DFT results

Calculations on CaYIrPd intermetallic (F-43m) with DFT-r2SCAN yield an average volume per atom of 20.3 Å³/atom.
With DFT-r2SCAN, we obtain for Ge (P43212) an electron effective mass m* of 0.12 m0. In the lab, Ge (Fd-3m) shows an electron mass of 0.081 mₑ (transverse).